{"compound": "CsCl-type ReTi", "method": "DFT (PBEsol)", "volume [Å³/atom]": 14.6, "observed": "volume 14.95 Å³/atom (diffraction)"}
{"compound": "zinc-blende boron monophosphide", "space_group": "F-43m", "method": "DFT (r2SCAN)", "volume [Å³/atom]": 11.6, "observed": "volume 11.77 Å³/atom (diffraction)"}
{"compound": "A15 niobium-three-tin", "method": "rev-vdW-DF2", "volume [Å³/atom]": 18.9, "observed": "volume 18.33 Å³/atom (diffraction)"}
{"compound": "α-MgH2", "space_group": "P42/mnm", "system": "-1% uniaxial strain along [110]", "method": "DFT (PBEsol)", "volume [Å³/atom]": 9.9, "observed": "unstrained MgH2 (P42/mnm): volume 10.27 Å³/atom (diffraction)"}